Simulation summary

PBE predicts that rhombohedral TaNb2VC4 [R3m] (uniaxial strain ∥ [0001]: +0.5%) has an a of 3.121 Å, a lattice constant c of 30.53 Å, a density of 9.009 g/cm³, an average nearest-neighbor distance ⟨d_NN⟩ of 2.193 Å, a shortest V–X distance (X in the first shell) of 2.137 Å and a maximum distance from V to its first-shell neighbors of 2.156 Å.

PBE gives triclinic Li3AlAs2Mo2O14 [P-1] (uniaxial strain ∥ [001]: +2.4%) an a of 5.252 Å, a length of lattice vector b of 5.453 Å, a lattice constant c of 9.820 Å, a density of 3.935 g/cm³, an average nearest-neighbor distance ⟨d_NN⟩ of 1.801 Å and a shortest Li–X distance (X in the first shell) of 2.066 Å. Experimentally, Li3AlAs2Mo2O14 (P-1) has a = 5.213, b = 5.426, c = 9.474 Å (single crystal, 298 K, single-crystal X-ray diffraction, on the paper's own axes).

PBEsol gives rhombohedral Ga2Cd3O6 [R3m] (uniaxial strain ∥ [11-20]: -1.5%) an a of 3.351 Å, a lattice constant c of 45.47 Å, a density of 6.544 g/cm³, an average nearest-neighbor distance ⟨d_NN⟩ of 2.057 Å, a shortest O–X distance (X in the first shell) of 1.918 Å and a maximum distance from O to its first-shell neighbors of 2.207 Å.

PBE gives ZrFe4As2 [P42/mnm] an a of 7.026 Å and a lattice constant c of 3.856 Å.